| formula | symmetry | method | result | expt. |
|---|---|---|---|---|
| α-tellurium dioxide | P41212 | GGA-PBEsol | atomic volume 14.5 Å^3/atom | volume 14.70 Å³/atom (diffraction) |
| V2MoCrN4 | P-6m2 | r²SCAN | E_f -0.86 eV per atom | - |